[r2SCAN+D3(BJ)] BeTe (space group R-3m): cell volume per atom = 23.4 Å^3/atom
[DFT-r2SCAN] Al2PSb (space group R3m), at 4 GPa: dilatation ΔV/V = -5.115 %
[SevenNet-0 (machine-learned potential)] Sc6WO12 (space group R-3, #148), +5.4% shear strain between [1-100] and [0001]: minimum optical phonon frequency ω_min at the Γ point (imaginary modes negative) = 126.5 1/cm
[DFT-PBEsol] Zn4Si (space group I-42m), on the lattice of Au4Si: density of electronic states g(E) within roughly 0.2 eV on either side of the Fermi level = 0.346 states/eV per atom, Drude plasma energy ħω_p averaged over directions = 7.829 eV, intraband plasma energy for polarisation parallel to the basal plane = 7.258 eV, Drude ħω_p (c-axis component) = 8.861 eV, (ρλ)_avg over directions = 9.224 10⁻¹⁶ Ω m², ρλ perpendicular to the c-axis = 10.77 10⁻¹⁶ Ω m²
[MACE-MPA-0 (machine-learned potential)] Ti4C2PSe (space group P-6m2, #187): C44 = 139.1 GPa, ν (Hill average) = 0.226, polycrystalline longitudinal elastic wave velocity vl = 7.983 km s⁻¹, polycrystalline transverse sound velocity = 4.748 km s⁻¹, Debye temperature ΘD from the average sound velocity = 665.3 K
[DFT-HSE06] K5AuO2S (space group P4/mmm, #123): theoretical electronic band gap = 2.69 eV
[DFT-PBEsol] CsKIn2O2 (space group Cm): polycrystalline transverse sound velocity = 1.675 km s⁻¹, Debye temperature ΘD from the average sound velocity = 189.8 K
[PET-MAD-S 1.6 (machine-learned potential)] half-Heusler LiAlSn (space group F-43m, #216) (remark: without LO-TO splitting): maximum zone-center phonon frequency (no LO-TO splitting) = 282 1/cm
[DFT-r2SCAN] CuHg2GaSe3S (space group P1): density ρ = 6.809 g/cm3, average nearest-neighbor distance = 2.410 angstrom, unit cell dimension a = 5.862 angstrom, b = 5.862 angstrom, length of lattice vector c = 7.022 angstrom, mean Se–neighbor distance (4 nearest neighbors) = 2.551 angstrom
[DFT-PBEsol] Rb3PSe4 (space group I-43m) (remark: without LO-TO splitting): maximum zone-center phonon frequency (no LO-TO splitting) = 401 1/cm
[PET-OMat-S (machine-learned potential)] Fe2Zn3 (space group P-3m1, #164): C44 = 24.11 GPa, ν (Hill average) = 0.380, polycrystalline longitudinal elastic wave velocity vl = 4.171 km s⁻¹, polycrystalline transverse sound velocity = 1.835 km s⁻¹, Debye temperature ΘD from the average sound velocity = 251.0 K
[HLE17] BeZn4Se3Te2 (space group Imm2, #44), -1.5% uniaxial strain along [010]: theoretical electronic band gap = 2.06 eV
[DFT-PBEsol] CuAl2PS2 (space group I-4m2, #119): cell volume per atom = 18.8 Å^3/atom
[DFT-PBEsol] Au3Cu5 (space group Cmmm), at 6 GPa: minimum optical phonon frequency ω_min at the Γ point (imaginary modes negative) = 67.66 1/cm
[AM05] cubic CdSe (space group F-43m, #216), -1.6% uniaxial strain along [111]: theoretical direct band gap = 0.638 eV; vs expt.: unstrained CdSe (zincblende, F-43m): band gap = 1.7 eV (300 K)
[DFT-HSE06] Zr3W3Ge2Si (space group P-62m) (remark: without LO-TO splitting): maximum zone-center phonon frequency (no LO-TO splitting) = 427 1/cm
[vdW-DF2] Li5TaO5 (space group C2/m): cell volume per atom = 10.3 Å^3/atom
[r2SCAN+D3(BJ)] LaFClI (space group R3m, #160), -1.5% biaxial strain in the (0001) plane: cell volume per atom = 27.2 Å^3/atom
[DFT-PBEsol] MgLaPd2Ga (space group I-4m2, #119): cell volume per atom = 19.9 Å^3/atom
[SCAN] Zr2Nb2CN3 (space group Cmmm, #65) (remark: doubtful: it includes the strain energy of another functional's geometry): formation energy = -1.39 eV atom⁻¹
[PBEsol+DMFT] MgLaPd2Al (space group I-4m2, #119): largest screened d-shell local moment in the paramagnetic phase = 0.003 Bohr magnetons, maximum instantaneous local moment of a d shell = 0.644 Bohr magnetons, QP mass enhancement = 1.004
[DFT-r2SCAN] TaTi2Ru (space group P4/mmm, #123): resistivity ρ at 300 K = 30.2 micro-ohm cm
[DFT-HSE06] ZnV2O6 (space group C2, #5), +3.6% shear strain between [010] and [001]: theoretical direct band gap = 4.164 eV; vs expt.: unstrained ZnV2O6 (C2/m): smallest direct gap = 2.6 eV (powder, diffuse reflectance)
[DFT-HSE06] Zn7Se6Te (space group Imm2, #44): unit cell dimension a = 4.080 angstrom, b = 28.55 angstrom, length of lattice vector c = 5.755 angstrom, density ρ = 5.247 g/cm3, average nearest-neighbor distance = 2.480 angstrom, mean Se–neighbor distance (4 nearest neighbors) = 2.477 angstrom
[PET-OMAD-S (machine-learned potential)] SrLaNaSSe2 (space group Cmcm, #63), on the lattice of SrLaAgSSe2: minimum optical phonon frequency ω_min at the Γ point (imaginary modes negative) = 38.49 1/cm
[DFT-PBEsol] ordered CdS0.6Se0.4 (space group I-4m2, #119), -2% uniaxial strain along [001]: theoretical electronic band gap = 0.75 eV
[DFT-HSE06] VO (space group R-3m, #166): minimum optical phonon frequency ω_min at the Γ point (imaginary modes negative) = 348.2 1/cm
[DFT-r2SCAN] B3P2Sb (space group P3m1, #156): G_Hill = 126.1 GPa, Young's modulus E in the Hill approximation = 290.7 GPa, C11 = 310.7 GPa, C12 = 58.61 GPa, C13 = 39.38 GPa, C33 = 361.2 GPa
[PET-MAD-S 1.6 (machine-learned potential)] ordered Na2S0.5Se0.5 (space group P4/mmm, #123): formation energy = -1.28 eV atom⁻¹
[DFT-HSE06] Cu2ScInW4O16 (space group C2, #5): highest Γ-point phonon frequency of the simulation cell = 923.0 1/cm, CuInW2O8–CuScW2O8 mixing energy (C2/c endmembers as reference) = 0.247 meV/atom
[HISS] Nb3C2 (space group R3m, #160): theoretical electronic band gap = 0.00 eV
[DFT-r2SCAN] Sc6As2PSe3 (space group C2/m) (remark: without LO-TO splitting): maximum zone-center phonon frequency (no LO-TO splitting) = 310 1/cm